When Mg0.2Zn0.8O (wurtzite, P63mc) is measured, the band gap is 3.58 eV (film, 300 K, UV-Vis transmittance and reflectance). Calculations on MgZn4O5 in R3m (-1.5% biaxial strain in the (0001) plane) with PBEsol yield a theoretical band-gap energy of 1.1 eV.
Calculations on Al4PAs3 in Amm2 (+5.4% shear strain between [001] and [010]) with HSE06@PBE yield a theoretical band-gap energy of 1.6 eV.
Calculations on orthorhombic SnGeO₄ in #65 with GW (G0W0 from PBE) yield a theoretical band-gap energy of 1.9 eV.
As measured, unstrained AlMg (phase not stated) has a band gap of 0 eV (metallic, no gap). With LDA, we obtain for monoclinic AlMg in #10 (+1% uniaxial strain along [001]) a theoretical band-gap energy of 0.0 eV.
Calculations on a 2D slab of GeSe (+3% biaxial strain in its plane) with PBEsol yield a theoretical band-gap energy of 1.1 eV.
With LDA, we obtain for trigonal VHf₃S₈ in #164 a theoretical band-gap energy of 0.0 eV.
With HSE06+D3(BJ), we obtain for tetragonal AlInSb₂ in #115 (at 4 GPa) a theoretical band-gap energy of 1.4 eV.
Calculations on rhombohedral InScN₂ in #166 (+2% biaxial strain in the (0001) plane) with LDA yield a theoretical band-gap energy of 1.7 eV.
With PW91, we obtain for Mg3SnSi2N6 in P31m a theoretical band-gap energy of 0.4 eV.
Calculations on cubic AlCoMnV in #216 (on the lattice of NbMnCoAl) with rSCAN yield a theoretical band-gap energy of 0.3 eV.
Calculations on ScTaAl2 in Pmn21 with PBEsol yield a theoretical band-gap energy of 0.0 eV.
Calculations on tetragonal Pb₂TiBeSr in #129 with PBE yield a theoretical band-gap energy of 0.0 eV.
With PBE0@PBE, we obtain for tetragonal Sn₂PbBaO₆ in #123 a theoretical band-gap energy of 3.9 eV.
In the lab, unstrained BiCuOTe (P4/nmm) shows a band gap of 0.4 eV (approximate value). With optB88-vdW, we obtain for tetragonal BiCuOTe in #129 (+2% biaxial strain in the (100) plane, other dimensions held) a theoretical band-gap energy of 0.0 eV.
As measured, AlGaO3 (alloy, R-3c) has a band gap of 6.45 eV (film, XPS energy-loss onset). With RPBE, we obtain for rhombohedral AlGaO₃ in #161 a theoretical band-gap energy of 4.0 eV.
As measured, CsCl (Pm-3m) at ambient pressure has a band gap of 8.0 eV. Calculations on NaCl-type CsCl (at 2 GPa) with PBEsol yield a theoretical band-gap energy of 5.0 eV.
Calculations on HfSnO4 in Cmmm with GW (G0W0 from LDA) yield a theoretical band-gap energy of 4.0 eV.
With HSE06, we obtain for hexagonal AlBN₂ in #187 a theoretical band-gap energy of 3.6 eV.
As measured, unstrained Cu2Sb (P4/nmm) has a band gap of 0 eV (a metal, no gap). Calculations on cuprostibite (Cu₂Sb) (+1.5% biaxial strain in the (001) plane) with PBE+rVV10L yield a theoretical band-gap energy of 0.0 eV.
With HSE06@PBE, we obtain for rhombohedral AlInO₃ in #155 (-0.5% biaxial strain in the (0001) plane) a theoretical band-gap energy of 4.3 eV.
With LDA, we obtain for rhombohedral WZrSiN in #160 (at 20 GPa) a theoretical band-gap energy of 0.0 eV.
With HSE06@PBE, we obtain for Ga4Al2SbPAs4 in C2 (+2% biaxial strain in the (001) plane, other dimensions held) a theoretical band-gap energy of 1.1 eV.
Calculations on hexagonal VTa₅N₆ in #174 (+1% uniaxial strain along [1-100]) with rSCAN yield a theoretical band-gap energy of 0.0 eV.
With HSE06, we obtain for trigonal HfSSe in #156 (+1.5% biaxial strain in the (0001) plane, other dimensions held) a theoretical band-gap energy of 1.5 eV.
Calculations on CdZnAsCl in P3m1 with LDA (VWN) yield a theoretical band-gap energy of 0.0 eV.
Calculations on tetragonal Pb₄C₃Ge in #115 (-1% biaxial strain in the (001) plane) with r2SCAN+D3(BJ) yield a theoretical band-gap energy of 0.0 eV.
In the lab, unstrained CdCl2 (R-3m) shows a band gap of 6.4 eV (single crystal, near-normal-incidence reflectance). With GW (G0W0 from PBE), we obtain for rhombohedral CdCl₂ in #166 (+4.5% biaxial strain in the (0001) plane) a theoretical band-gap energy of 4.9 eV.
Calculations on tetragonal TiSnPb₂O₆ in #87 with r2SCAN0 yield a theoretical band-gap energy of 4.6 eV.
With AM05, we obtain for AuAlSbCl in R3m (at 1.5 GPa) a theoretical band-gap energy of 0.0 eV.
In the lab, K2SiF6 (Fm-3m) shows an optical gap of 9.6 eV (powder, 7.3 K, exciton peak in synchrotron VUV luminescence excitation spectrum). Calculations on cubic K2SiF6 in Fm-3m with HSE06@PBE yield a theoretical band-gap energy of 9.9 eV.
In the lab, unstrained SnS2 (P-3m1) shows a band gap of 2.2 eV (298 K, direct). Calculations on 2H-SnS2 in P-3m1 (+2% uniaxial strain along [1-100]) with HSE06 yield a theoretical band-gap energy of 1.8 eV.
Calculations on trigonal Ge₂Au₂Te₅ in #164 with rev-vdW-DF2 yield a theoretical band-gap energy of 0.0 eV.